PW91 run on YAlO₃ in I4/mcm, No. 140 (remark: doubtful: it includes the strain energy of another functional's geometry) finished: energy relative to the Pm3̄m phase = -82.51 meV/atom
PET-OMat-S (machine-learned potential) run on Sn₃Si₅ in P3m1, No. 156 finished: second-order elastic constant C44 = 26.77 GPa
SevenNet-0 (machine-learned potential) run on Cd₂HgS₃ in I4̄m2, No. 119 finished: minimum optical phonon frequency ω_min at the Γ point (imaginary modes negative) = 25.15 1/cm
DFT-PBEsol run on Fe₂Co₃Pt₇Mn₂ in P4mm, No. 99 finished: density = 15.58 g/cm³, mean nearest-neighbour distance = 2.639 angstrom, unit-cell edge length a = 2.704 angstrom, length of lattice vector c = 25.73 angstrom, average of the 12 shortest interatomic distances from the Mn site = 2.699 angstrom
DFT-r2SCAN run on Cs₂SrV₄O₁₂ in P4/mmm, No. 123, +1.5% uniaxial strain along [001] finished: avg. transverse strain εT = -0.364 %
WC run on Si₂COS in Cc, No. 9, -2.4% uniaxial strain along [010], other dimensions held (remark: doubtful) finished: effective mass of electrons = 0.63 m_0
DFT-r2SCAN run on WMo2 in Fmmm finished: volume = 16 Å^3/atom
GW (G₀W₀@PBEsol) run on marcasite FeS2 in Pnnm, +3% biaxial strain in the (001) plane (remark: doubtful: the step to a band edge, which was taken from another method's bands, may not hold here) finished: calculated band-gap energy = 0.6 eV
DFT-PBEsol run on TaIrO₄ in P2₁/c, No. 14 finished: average of the 6 shortest interatomic distances from the Ir site = 2.033 angstrom
DFT-PBEsol run on HfTi₂V₂N₅ in Immm, No. 71 finished: density of states N(E) averaged over approximately EF ± 0.2 eV = 0.629 states/eV per atom
rev-vdW-DF2 run on Ba₂ScNbO₆ in Pmm2, No. 25, +2.4% biaxial strain in the (010) plane, other dimensions held (remark: doubtful) finished: effective mass of electrons = 1.18 m_0
DFT-PBE run on Pb₂ScNbO₆ in P4/mmm, No. 123 finished: formation enthalpy = -2.3 eV/atom
SCAN run on CuBiSbCl in R3m, No. 160, at 1 GPa (remark: doubtful) finished: reciprocal of the direction-averaged inverse hole effective mass = 0.162 m_0
GFN1-xTB (tight binding) run on hexagonal-diamond Ge in P63/mmc finished: volume = 24 Å^3/atom; vs lab value: Ge (Fd-3m): volume 22.64 Å³/atom (298 K, diffraction)
DFT-r2SCAN run on Ba₂ZrTiO₆ in Pmm2, No. 25, +0.75% uniaxial strain along [001] (remark: doubtful) finished: effective mass of electrons = 1.11 m_0
DFT-PBEsol run on LiZnPS₄ in I4̄, No. 82, -4.5% biaxial strain in the (001) plane, other dimensions held finished: minimum optical phonon frequency ω_min at the Γ point (imaginary modes negative) = 83.61 1/cm, average ε∞ = 5.427, directionally averaged long-wavelength refractive index = 2.329, optical birefringence (extraordinary minus ordinary) = -0.002